{"compound": "C4H4Cl2HgN2O", "space_group": "P21/c", "method": "HSE06+D3", "calculated min. direct gap [eV]": 4.360}
{"compound": "Ba5Hf4O13", "space_group": "I4/mmm", "method": "HSE06", "calculated min. direct gap [eV]": 5.328}
{"compound": "GaAlO3", "space_group": "Cmc21", "method": "HSE12", "calculated min. direct gap [eV]": 5.493, "optical transition energy (median) [eV]": 13.76, "experimental value": "GaAlO3 (alloy, R-3c): band gap = 6.45 eV (film, XPS energy-loss onset)"}
{"compound": "C4H12CdI2N4O4", "space_group": "Fdd2", "method": "PBEsol", "calculated min. direct gap [eV]": 3.549}
{"compound": "BaPb2Hf3O9", "space_group": "Cmmm", "method": "SOGGA11-X", "calculated min. direct gap [eV]": 6.397}
{"compound": "Sr2LuInTe4", "space_group": "P2/m", "method": "HSE06", "calculated min. direct gap [eV]": 1.028, "optical transition energy (median) [eV]": 4.633}
{"compound": "MgWN2", "space_group": "P63/mmc", "system": "+2% biaxial (0001) strain at constant perpendicular cell length", "method": "MN12-SX", "calculated min. direct gap [eV]": 2.457}
{"compound": "Lu2S2Te", "space_group": "Immm", "method": "TPSSh", "calculated min. direct gap [eV]": 2.819}
{"compound": "Ba2SbTaO6", "space_group": "C2/m", "method": "HSE06", "calculated min. direct gap [eV]": 2.687}
{"compound": "silver thioaluminate (AgAlS2)", "space_group": "P3m1", "system": "under +4.5% shear between [1-100] and [0001]", "method": "DD-RSH-CAM", "calculated min. direct gap [eV]": 3.016, "experimental value": "unstrained AgAlS2 (I-42d): band gap = 3.13 eV (single crystal, room-temperature gap)"}
{"compound": "trirutile-type lithium hexafluorotitanate", "system": "under 9 GPa", "method": "WC", "calculated min. direct gap [eV]": 4.621}
{"compound": "C4F6", "space_group": "R-3m", "system": "+1% biaxial strain in the (0001) plane", "method": "HISS", "calculated min. direct gap [eV]": 8.528}
{"compound": "In3GaS4", "space_group": "Cm", "system": "under biaxial strain of -1% in the (100) plane", "method": "TPSSh", "calculated min. direct gap [eV]": 1.790}
{"compound": "Ba3In4O9", "space_group": "R32", "method": "LAK", "calculated min. direct gap [eV]": 2.556}
{"compound": "LiLa2O3H", "space_group": "Immm", "method": "TASK", "calculated min. direct gap [eV]": 3.937}
{"compound": "rock-salt SnTe", "space_group": "Fm-3m", "system": "-2.4% uniaxial strain along [001]", "method": "HSE12", "calculated min. direct gap [eV]": 0.194, "E(ε) − E(0) [meV atom⁻¹]": 10.59, "uniaxial stress (tension positive) [GPa]": -5.537, "experimental value": "unstrained SnTe (NaCl type, Fm-3m): band gap = 0.18 eV (300 K)"}